Calculated properties

PBE0 run on Na2MnGe2Se6 (I4/mcm) finished: volume = 28.2 Å³/atom [expt.: volume = 26.19 Å³/atom (153 K, diffraction)]
revPBE+D3 run on ZrS₃ (zirconium sulfide) (P2₁/m) finished: volume = 19.6 Å³/atom
SCAN run on Th-Rh compound ThRh₃ (Pm3̄m) finished: volume = 17.0 Å³/atom [expt.: volume = 18.17 Å³/atom (diffraction)]
vdW-DF2 run on CsCeCdSe₃ (cesium cerium cadmium selenide) (Cmcm) finished: volume = 36.5 Å³/atom [expt.: volume = 32.91 Å³/atom (153 K, diffraction)]